Simulation summary

With PBEsol, we obtain for tetragonal BaSrZr2O6 in #123 (biaxially strained by -1.6% in the (110) plane) an electron band mass of 0.48 m0.
With PBEsol, we obtain for Na2CuP in Cmcm (-1.2% uniaxial strain along [100]) a maximum distance from Na to its first-shell neighbors of 3.258 angstrom and an avg. transverse strain ε_T of 0.097 %.
Calculations on a freestanding sheet of TaAsCl with PBE (remark: doubtful) yield an electron work function of 5.09 eV.
Calculations on orthorhombic Na4Cr4PAs3 in #25 (uniaxial strain ε = +0.8% along [001]) with PBEsol yield a density of states within about 0.4 eV of the Fermi energy of 0.530 states/eV per atom, a spin polarization near the Fermi level of -11.22 %, a maximum spin magnetic moment on a single atom of 2.050 Bohr magnetons, an E_strain of 0.257 meV atom⁻¹ and an axial stress under uniaxial loading (tensile positive) of 0.422 GPa.
Measurements on ZnSb (Pbca) find a = 6.218, b = 7.741, c = 8.115 Å (diffraction, on the paper's own axes). Measurements on unstrained ZnSb (Pbca) find a density of 6.33 g/cm³ (300 K). Calculations on orthorhombic zinc monoantimonide in #61 (uniaxial strain ε = +1% along [100]) with r2SCAN yield a cell length a of 6.279 angstrom, a b-axis lattice constant of 7.718 angstrom, a c lattice constant of 8.113 angstrom, a mass density of 6.322 g cm⁻³, a mean NN distance of 2.659 angstrom and a min. Zn–1NN distance of 2.656 angstrom.
With GW (G₀W₀@PBE), we obtain for monoclinic ordered Ge0.75Si0.25 in #12 a calculated E_gap of 0.81 eV.
Calculations on trigonal Al3NSb2 in #156 (biaxially strained by -1.2% in the (0001) plane) with MACE-MPA-0 (machine-learned potential) (remark: doubtful: it relaxed to a cell whose proportions differ from the given one's by over 8%) yield an E_strain of 0.357 meV atom⁻¹ and a half-trace of the in-plane stress tensor (compression negative) of -0.175 GPa.
Calculations on cubic Mn6AlGaC2 in #225 (uniaxial strain ε = -0.8% along [111]) with PBE yield a magnetization M of 0.78 Bohr magnetons per atom.